First-principles data

At the MEAM (force field) level, L10 CuNi (uniaxial strain ∥ [100]: +3%) shows a lowest zone-center optical phonon frequency (negative if imaginary) of 186.0 cm-1.
At the DFT-r2SCAN level, copper(I) bromide-IV (remark: doubtful: it includes the strain energy of another functional's geometry) shows an energy relative to the P63/mmc phase of -41.82 meV per atom.
According to DFT (LDA), trigonal SiSSe (P3m1, no. 156) has a hole effective mass mh* harmonically averaged over directions of 0.518 m_e, a Hill shear modulus of 32.51 GPa, an E_Hill of 79.00 GPa, an elastic modulus C11 of 189.6 GPa and an elastic modulus C12 of 42.08 GPa.
At the GLLB-SC level, triclinic SiPCl (P1, no. 1) (uniaxial strain ∥ [001]: +0.8%) (remark: doubtful) shows an average electron effective mass of 0.99 m_e.
At the DFT-PBEsol level, PtNi3Ge4 (Pm) (-1% biaxial strain in the (100) plane) shows an electronic density of states near the Fermi level (within about 0.2 eV) of 0.342 states/eV per atom.
At the DFT-r2SCAN level, Sr2TiRuO6 (I4/m) shows a volume of 12.0 Å³/atom.
At the GW (G0W0@PBE) level, trigonal tin dioxide (SnO2) (P3_121, no. 152) shows a calculated minimum direct band gap of 3.423 eV. In experiments on SnO2 (P42/mnm), the band gap is 3.6 eV (300 K, optical).
According to DFT-PBE, VNbO4 (I-4m2) (-0.75% uniaxial strain along [001]) has an electronic density of states near the Fermi level (within about 0.2 eV) of 0.537 states/eV per atom, a spin polarization ratio near the Fermi energy of 89.41 %, a max. atomic spin moment ms of 1.706 μ_B, a strain-induced change in total energy of 0.392 meV per atom and a uniaxial stress (tension positive) of -0.732 GPa.
According to RPBE, orthorhombic PbGeSSe (Pmn2_1, no. 31) ([001], [100] shear strain component = +3%) has an average electron effective mass of 0.21 m_e.
According to LAK, hexagonal ZrMn2 (P6_3/mmc, no. 194) (in the unit cell of TiMn2) has an electronic density of states near the Fermi level (within about 0.4 eV) of 1.077 states/eV per atom.
According to PET-OMat-S+D3(BJ) (machine-learned potential), tetragonal CsKSn2Cl6 (P4/mmm, no. 123) has a heat of formation of -1.67 eV atom⁻¹.
At the PET-OMat-S (machine-learned potential) level, tetragonal Li2NiCuO4 (I-4m2, no. 119) shows a Hill shear modulus of 76.98 GPa, an E_Hill of 190.5 GPa, an elastic modulus C11 of 246.8 GPa, an elastic modulus C12 of 92.19 GPa, an elastic modulus C13 of 66.60 GPa and an elastic modulus C33 of 169.6 GPa.
According to DFT-HSE06, monoclinic GaAl3N4 (Cc, no. 9) has a calculated band gap of 4.93 eV. When Al0.75Ga0.25N (alloy, wurtzite, P63mc) is measured, the band gap is 5.25 eV (film, 300 K, deep-UV photoluminescence).
According to Stillinger-Weber (force field), trigonal Cd3HgTe4 (P3m1, no. 156) has a volume of 33.9 Å³/atom.
At the PBE+D3(BJ) level, trigonal Pb2BrI3 (P3m1, no. 156) shows a heat of formation of -0.98 eV atom⁻¹.
According to DFT-PBE, trigonal Ga3PSb2 (P3m1, no. 156) (at 4.5 GPa) has a length of lattice vector a of 4.110 angstrom, a unit-cell edge length c of 20.42 angstrom, a mass per unit volume of 5.377 g/cm³, a mean NN distance of 2.489 angstrom, a distance from antimony to the closest atom in its first coordination shell of 2.565 angstrom and a distance from Sb to its farthest first-shell neighbor of 2.638 angstrom.
At the DFT-PBE level, orthorhombic Li3PS2Se2 (Fmm2, no. 42) (remark: doubtful: the cell's symmetry or starting geometry may have kept it from a lower structure) shows a length of lattice vector a of 8.979 angstrom, a b-axis lattice constant of 9.192 angstrom, a unit-cell edge length c of 8.434 angstrom, a mass per unit volume of 2.613 g/cm³ and a mean NN distance of 2.268 angstrom.
At the DFT-r2SCAN level, cubic VCoSi (F-43m, no. 216) ((001)-plane biaxial strain: +3%) (remark: doubtful) shows an average high-frequency dielectric constant of 25.44 and a static refractive index n(0) averaged over directions of 5.044.
At the DFT-PBE level, a sheet of InS (-0.8% uniaxial strain in its plane, at right angles to a shortest lattice vector) shows an ionization energy of 6.38 eV.
According to DFT-PBEsol, monoclinic HgZn2O3 (Cm, no. 8) has a heat of formation of -1.02 eV atom⁻¹.
At the DFT-PBEsol level, ScAl5N6 (C2/m) (-1% uniaxial strain along [010]) shows a hole effective mass mh* harmonically averaged over directions of 0.551 m_e, a strain-induced change in total energy of 1.402 meV per atom and a uniaxial stress (tension positive) of -4.977 GPa.
At the DFT-PBEsol level, NaGdSSe (R3m) (+1.5% biaxial strain in the (0001) plane) shows a max. atomic spin moment ms of 6.773 μ_B, a strain-induced change in total energy of 3.212 meV per atom and an average of the two in-plane principal stresses (tension taken as positive) of 1.482 GPa.
At the SevenNet-0 (machine-learned potential) level, tetragonal Pb2TiRuO6 (P4/mmm, no. 123) (remark: without LO-TO splitting) shows an ω_max(Γ) of 667 cm-1.
At the DFT-PBEsol level, Pb2GaSbO6 (P4/mmm) (+2.25% uniaxial strain along [110]) shows a ⟨ε⊥⟩ of -0.581 %.